ordered In<sub>1.5</sub>Al<sub>0.5</sub>BP<sub>3</sub> [Cm, #8] was studied in HSE06@PBE, where its calculated band gap E<sub>g</sub> equals 1.1 eV.

Within PBE, ZnTe (zinc telluride) (uniaxially strained by +1.6% along [001]) (remark: doubtful) is found to have a direction-averaged optical dielectric constant of 9.169. When unstrained ZnTe (F-43m) is measured, the electronic permittivity is 7.3 (optical dielectric constant).

B2 CoFe was studied in RPBE, where its E<sub>f</sub> equals -0.1 eV atom⁻¹.

Within PET-OMAD-S (machine-learned potential), ordered Mg<sub>0.2</sub>Zn<sub>0.8</sub>O [R3m, #160] (ε<sub>biax</sub> = -0.75% in the (0001) plane) is found to have a strain energy per atom of 1.012 meV atom⁻¹ and an average in-plane normal stress (+ tensile, − compressive) of -1.818 GPa.

Within PBEsol, C<sub>4</sub>Nb<sub>5</sub>TiW<sub>2</sub> [Pm, #6] is found to have a V/N of 13 Å³/atom.

InGaTe2 [I4/mcm] (at 4 GPa, started as I4/mcm) was studied in LDA, where its V/N equals 25 Å³/atom.

Within WC, ZrTiH4 [C2/m] is found to have a N(E<sub>F</sub>) of 0.309 states/eV per atom.

Cu2OBr2 [Pmmm] was studied in r²SCAN+D4, where its density of states within about 0.2 eV of the Fermi energy equals 0.861 states/eV per atom, its degree of spin polarisation around E<sub>F</sub> equals -60.79 % and its maximum atom-resolved spin moment equals 0.355 μ_B.

Within r²SCAN+D3(BJ), La2S2Se [P-3m1] (remark: doubtful) is found to have a hole effective mass (harmonic mean over directions) of 1.682 m₀.

Within PW91, a two-dimensional crystal of GeSb<sub>2</sub>SeTe<sub>3</sub> (remark: doubtful) is found to have an electron affinity (EA) of 4.7 eV.

Pb2SbAsTe5 [P3m1] was studied in optB88-vdW, where its calculated band gap E<sub>g</sub> equals 0.3 eV.

Within rev-vdW-DF2, AsMnTe<sub>3</sub> [C2/m, #12] is found to have a density of states within about 0.2 eV of the Fermi energy of 0.550 states/eV per atom and a maximum atom-resolved spin moment of 2.658 μ_B.

rock-salt GaN [Fm-3m] was studied in PET-OMAD-S (machine-learned potential), where its Voigt–Reuss–Hill shear modulus equals 154.5 GPa, its isotropic Young's modulus in the Voigt–Reuss–Hill (VRH) scheme equals 383.5 GPa, its energy difference ΔE with respect to the wurtzite phase equals 430.0 meV atom⁻¹, its Hill-averaged Poisson ratio equals 0.241, its longitudinal wave speed c<sub>L</sub> in a polycrystal equals 7.827 km s⁻¹ and its S-wave velocity of the polycrystalline material equals 4.574 km s⁻¹. In the lab, GaN (P63mc) shows a Young's modulus of 320 GPa, a Poisson's ratio of 0.183 (298 K) and a transverse speed of sound of 4.444 km/s (single crystal, average of measured single-crystal elastic constants). In the lab, GaN (hexagonal, P63mc) shows a shear modulus of 121 GPa (Voigt average of measured single-crystal stiffnesses). In the lab, GaN (wurtzite, P63mc) shows a longitudinal speed of sound of 8 km/s.

LaLuO<sub>8</sub>Ta<sub>2</sub> [C2, #5] (ε<sub>biax</sub> = +1% in the (001) plane) was studied in PBE, where its hole effective mass (harmonic mean over directions) equals 1.944 m₀, its strain energy per atom equals 1.299 meV atom⁻¹ and its average in-plane normal stress (+ tensile, − compressive) equals 1.775 GPa.

Hg2TeS [P-4m2] was studied in PBEsol, where its lowest q = 0 optical phonon frequency ν<sub>opt</sub> (minus sign if imaginary) equals 19.61 cm-1.

ordered AlP<sub>0.5</sub>As<sub>0.5</sub> [P3m1, #156] (ε<sub>biax</sub> = -4.5% in the (11-20) plane) was studied in PBEsol (remark: doubtful), where its direction-averaged optical dielectric constant equals 9.130 and its isotropically averaged refractive index n(λ → ∞) equals 3.022.